First-principles data

AuCa$_{7}$F$_{48}$Nb$_{8}$ (P$\bar{1}$) | DFT (r2SCAN) | volume per atom: 18.4 Å3/atom
Al$_{7}$MoO$_{48}$Y$_{24}$ (P1) | DFT (r2SCAN) | modulus of rigidity (G): 69 GPa | modulus of elasticity: 179 GPa
LaMo$_{6}$Se$_{8}$(11$\bar{2}$0) surface (R$\bar{3}$) | the study of adsorption in HSE06 (starting from r2SCAN's structures) | H adsorption energy (HSE06): -0.02 eV
Ga$_{4}$In$_{2}$O$_{9}$(100) surface (C2/m) | DFT (r2SCAN) | E$_{surf}$: 0.57 J/m^2
PtSi$_{2}$Zr$_{2}$(20$\bar{1}$) surface (C2/m) | DFT (r2SCAN) | work function φ: 3.31 eV
MnO$_{4}$Tb (I4$_{1}$/amd) | r2SCAN+U (remark: 4f moments left out) | largest local moment: 1.53 μ_B | saturation magnetic polarisation J$_{s}$: 0.00 T | lowest energy among non-FM spin configurations, referenced to FM: -6 meV per magnetic atom
CsF$_{3}$Na$_{2}$ (Immm) | r2SCAN+rVV10 | bulk modulus B: 41 GPa
N$_{4}$Ti$_{5}$ (C2/m) | DFT (r2SCAN) | enthalpy of formation: -1.81 eV/atom
wurtzite-derived beta-CuGaO$_{2}$ | DFT (r2SCAN) | enthalpy of formation: -1.34 eV/atom
Ti2W (P-3m1), (01-11) surface | DFT (r2SCAN) | E$_{surf}$: 2.25 J/m^2
Ag$_{8}$Ge$_{4}$Hg$_{3}$MoO$_{16}$ (C2) | hybrid DFT (HSE06) | calculated energy band gap: 1.01 eV
O$_{12}$Sc$_{4}$Ti$_{3}$ (P$\bar{1}$) | DFT (r2SCAN) | volume per atom: 10.7 Å3/atom
Al$_{16}$Ba$_{7}$O$_{32}$Y (P1) | r2SCAN0 (remark: the magnetic order is undecided) | magnetization M: 0.02 Bohr magnetons per atom
Pb7Ni8GeI8O48 (P1) | hybrid DFT (HSE06) | enthalpy of formation: -0.67 eV/atom
In$_{36}$MnSe$_{17}$Te$_{18}$ (P3m1) | r2SCAN+rVV10 | largest local moment: 4.08 μ_B | saturation magnetic polarisation J$_{s}$: 0.00 T | lowest energy among non-FM spin configurations, referenced to FM: -11 meV per magnetic atom
Al$_{2}$GaP$_{3}$ (Cc), sulfur on the phosphorus site | a hydrogen-like model (on r2SCAN's band mass) (remark: a hydrogen-like estimate) | E$_{C}$ − E$_{D}$: 0.05 eV | energy separation between the deepest defect level and the nearest band edge: 0.05 eV
chalcopyrite AgAlS$_{2}$ | r2SCAN+rVV10 | minimum surface energy among terminations of the (001) plane: 0.901 J/m^2
Ba2Ca(BO3)2 (C2/m) | a calculation of Ce³⁺'s light (PBEsol ΔSCF and a learned potential's force constants) | width of each of the two Ce³⁺ emission bands at 300 K: 298 meV
CoGeY(001) surface (P4/nmm), nonmagnetic calculation | DFT (r2SCAN) | work function φ: 2.85 eV
SrB4S7 (Pmn21), (010) surface | DFT (r2SCAN) | ionisation energy: 5.20 eV
Nb$_{3}$S$_{5}$ (P1) | DFT (r2SCAN) | enthalpy of formation: -1.31 eV/atom
GaHf$_{2}$Sb$_{3}$(112) surface (P$\bar{4}$m2) | r2SCAN+rVV10 | work function φ: 4.53 eV
O$_{32}$Sn$_{3}$TiZr$_{12}$ (I$\bar{4}$3m) | DFT (r2SCAN) | magnetization M: 0.00 Bohr magnetons per atom
AlBO$_{4}$Pb (Pnma) | DFT (r2SCAN) | bulk modulus B: 87 GPa
CaYRh4 (F-43m) | DFT (r2SCAN) | bulk modulus B: 153 GPa
GaNbZr (P6$_{3}$/mmc) | DFT (r2SCAN) | crystal density: 7.67 g/cm3 | decomposition energy (negative if stable): 60 meV per atom | cohesive energy per atom: 5.44 eV/atom | total DOS at the Fermi energy: 0.42 per eV per atom
CaLaMgO$_{6}$Ta (Pc) | r2SCAN+rVV10, averaged at 300 K | mean hole effective mass m$_{h}$*: 6.89 mₑ
As$_{2}$Mn$_{2}$Ra (I4/mmm) | DFT (r2SCAN) | magnetization M: 0.00 Bohr magnetons per atom
CuNdS$_{2}$ (P2$_{1}$/c), neutral copper vacancy | DFT (r2SCAN) (remark: 4f moments left out) | net moment change per monovacancy (ΔM$_{vac}$): 0.00 μ_B
Mg$_{2}$S$_{3}$Zn (Cc) | hybrid DFT (HSE06) | enthalpy of formation: -1.36 eV/atom
chalcopyrite As$_{2}$MgSn(102) surface (I$\bar{4}$2d) | r2SCAN+rVV10 | E$_{surf}$: 0.79 J/m^2
IrSi$_{16}$Zr$_{15}$ (C2), Ir in dilute solid solution | DFT (r2SCAN) (remark: with the Ir on Si) | solution energy E$_{sol}$ of the solute: -0.87 eV | dissolution energy per dopant atom at saturation: 0.77 eV | impurity relaxation volume Ω$_{rel}$: 6.6 Å³ | solute-vacancy binding energy: -0.50 eV